Calculated properties

Q: What does r²SCAN+D3(BJ) give for ordered W0.4Mo0.6S2 [Cm]?
A: The V/N is 18 Å^3/atom.

Q: What does DFT (PBEsol) give for CaZrNi2Sb2 [R3m]?
A: The V/N is 20 Å^3/atom.

Task: estimate the DFT-LDA result for CrRu2Be [Fm-3m].
Answer: V/N 11 Å^3/atom

Q: What does r²SCAN+rVV10 give for V5Mo3 [P4/mmm]?
A: The V/N is 14 Å^3/atom.

Task: estimate the r2SCAN meta-GGA result for NiPdSi2 [P4mm].
Answer: V/N 13 Å^3/atom

Task: estimate the DFT (PBEsol) result for K2TiBrCl5 [I4mm].
Answer: V/N 27 Å^3/atom

Task: estimate the DFT (PBEsol) result for Mn3Si [Pmmn] (remark: doubtful).
Answer: V/N 11 Å^3/atom
In the lab, Mn3Si (Fm-3m) shows a volume of 11.67 Å³/atom (diffraction).

Q: What does OFR2 give for Y3NbO7 [C2221]?
A: The V/N is 13 Å^3/atom.

Q: What does r2SCAN meta-GGA give for MnCoO4 [Imma]?
A: The V/N is 10 Å^3/atom.

Task: estimate the DFT (PBEsol) result for Bi2YInO6 [Pc].
Answer: V/N 15 Å^3/atom

Task: estimate the PET-MAD-S 1.6 (machine-learned potential) result for Rh2ZnGe [Fm-3m].
Answer: V/N 13 Å^3/atom

Task: estimate the PET-MAD-S 1.6 (machine-learned potential) result for SrPd2Sb [Pnma].
Answer: V/N 22 Å^3/atom

Task: estimate the DFT-LDA result for cesium lead bromide (CsPbBr3) [Cmcm].
Answer: V/N 35 Å^3/atom
As measured, CsPbBr3 (Pnma) has a volume of 39.66 Å³/atom (293 K, diffraction).

Task: estimate the DFT (PBEsol) result for MgCoCuO3 [Pmn21] (remark: doubtful).
Answer: V/N 9 Å^3/atom

Task: estimate the HSE06 hybrid DFT result for HfZr7N8O4 [Imm2].
Answer: V/N 18 Å^3/atom

Q: What does MACE-MPA-0 (machine-learned potential) give for Ti3Pd2 [P4/mmm]?
A: The V/N is 16 Å^3/atom.

Task: estimate the PET-OMat-S (machine-learned potential) result for MoCo3Si3Ge [P1].
Answer: V/N 12 Å^3/atom

Task: estimate the BEEF-vdW result for LaY2Ga6 [R-3m].
Answer: V/N 22 Å^3/atom

Q: What does PET-OMat-S (machine-learned potential) give for Ga6PSb5 [C2]?
A: The V/N is 28 Å^3/atom.

Q: What does DFT (PBEsol) give for Lu2Sc2CS3 [Cmmm]?
A: The V/N is 17 Å^3/atom.

Task: estimate the r2SCAN meta-GGA result for Cd2Zn4S2TeSe3 [C2].
Answer: V/N 22 Å^3/atom

Q: What does DFT (PBEsol) give for Sr6As2PAt3 [C2/m]?
A: The V/N is 36 Å^3/atom.

Q: What does DFT (PBEsol) give for Co2NiGa3 [P-3m1]?
A: The V/N is 12 Å^3/atom.

Q: What does MACE-MPA-0 (machine-learned potential) give for Sc3NiCu2 [Cmmm]?
A: The V/N is 17 Å^3/atom.